Calculations on cubic ZrN with PET-OMat-S (machine-learned potential) yield a Hill-averaged shear modulus G_H of 128.9 GPa, a Young's modulus E in the Hill approximation of 327.7 GPa, a ν (Hill average) of 0.272, an isotropic aggregate V_P of 7.554 km/s, a transverse sound velocity v_t of the polycrystalline aggregate of 4.231 km/s and a Debye temperature from elastic wave velocities of 610.1 K. In experiments on it, the shear modulus is 160 GPa, the Young's modulus is 510 GPa (fcc), the Poisson's ratio is 0.25 and the Debye temperature is 515 K (calorimetric, heat capacity).
With PBEsol, we obtain for Hf₄Zr₄Mo₃WIr₄ (P4̄3m) (biaxially strained by +3% in the (001) plane, cell otherwise fixed) a density of electronic states g(E) within roughly 0.4 eV on either side of the Fermi level of 0.853 states/eV per atom, an elastic strain energy of 42.73 meV atom⁻¹ and a half-trace of the in-plane stress tensor (compression negative) of 12.28 GPa.
With WC, we obtain for K₂Au (P6/mmm) a volume of 32 Å³/atom.
With SG4, we obtain for Ir₇In (Fm3̄m) a bulk modulus B_0 of 342 GPa.
With r2SCAN, we obtain for LuS2 (C2/m) a calculated energy gap of 2.2 eV.
With rVV10, we obtain for C12H11Cl3CoN6 (P-1) (at 3 GPa) (remark: without LO-TO splitting) a highest optical phonon frequency at Γ of 3189 cm⁻¹.
With LDA+U, we obtain for C₃₂H₂₂CuN₈O₄S₄ (P1) (pressurized to 4 GPa) a net magnetic moment μ of 0.0 μ_B/atom.
With TM, we obtain for B11 TiAu ((110)-plane biaxial strain: +1.5%) a volume of 17 Å³/atom. Measurements on unstrained TiAu (Pm-3m) find a volume of 17.23 Å³/atom (diffraction).